Ca1 Co2 O4 (space group Cmcm) by r2SCAN+U → computed smallest direct band-gap energy E_g,dir 1.73 eV
C1 Er2 N2 O2 (space group P-3m1) by HSE (remark: 4f levels left out) → computed smallest direct band-gap energy E_g,dir 5.31 eV
HgSO4 (mercuric sulfate) (space group C2/c) by r2SCANh → computed smallest direct band-gap energy E_g,dir 3.92 eV, ρ 6.21 g cm⁻³ [lab value: HgSO4 (orthorhombic, Pmn21): density = 6.47 g/cm³ (298 K)]
I4 Ra1 Sr1 (space group Pmn21) by HSEsol → computed smallest direct band-gap energy E_g,dir 4.20 eV, ρ 5.51 g cm⁻³, signed distance to the hull of all other phases (positive above) 19 meV atom⁻¹
Al3 K1 P2 S2 (space group P-4m2) by r2SCANh → computed smallest direct band-gap energy E_g,dir 2.93 eV, ρ 2.17 g cm⁻³, signed distance to the hull of all other phases (positive above) 105 meV atom⁻¹
FeWCl5 (space group C2/m) by r2SCAN+U+rVV10 → computed smallest direct band-gap energy E_g,dir 2.96 eV
F12 K2 Mn3 (space group C222) by r2SCAN+U → computed smallest direct band-gap energy E_g,dir 0.75 eV
GeH3Cl (space group Cmc21) by HSE → computed smallest direct band-gap energy E_g,dir 6.04 eV
LiNiO2 (lithium nickel oxide) (space group C2) by r²SCAN → computed smallest direct band-gap energy E_g,dir 0.70 eV [lab value: LiNiO2 (R-3m): band gap = 0.4 eV (powder)]
K5 O3 Rb1 (space group P3m1) by HSE → computed smallest direct band-gap energy E_g,dir 3.33 eV
Br2 Cd1 Ge1 Se1 (space group Cmcm) by HSE → computed smallest direct band-gap energy E_g,dir 2.89 eV
ottemannite tin sesquisulfide by HSE → computed smallest direct band-gap energy E_g,dir 1.32 eV
KNiPO4·H2O (space group Pmn21) by r2SCAN+rVV10 → computed smallest direct band-gap energy E_g,dir 2.96 eV
SbOF (space group P-421m) by GGA-PBE → computed smallest direct band-gap energy E_g,dir 3.00 eV
I1 K1 O1 (space group Cmcm) by HSE → computed smallest direct band-gap energy E_g,dir 2.87 eV
Mn3Fe2F12 (space group P622) by r2SCAN+U → computed smallest direct band-gap energy E_g,dir 2.29 eV